Computed values

compound & space group & system & theory & result & experiment \\
\hline
SbGaSeTe$_{2}$ & R3m, no. 160 & at 1 GPa & LDA & volume 26 Å³/atom & - \\
Sc$_{5}$Cu$_{4}$Al & P4/mmm, no. 123 & +4.5% uniaxial strain along [100] & PET-OMat-S (machine-learned potential) & energy relative to the unstrained cell 6.381 meV/atom; uniaxial stress, positive in tension 2.573 GPa & - \\
C6H6BIO2 & P-1 & at 1.5 GPa & PET-OMat-S+D3(BJ) (machine-learned potential) & volume 10 Å³/atom & C6H6BIO2 (P-1) at ambient pressure: volume 12.37 Å³/atom (193 K, diffraction) \\
MoTe2 & P63mc & - & LDA & volume 23 Å³/atom & MoTe2 (P63/mmc): volume 24.96 Å³/atom (diffraction) \\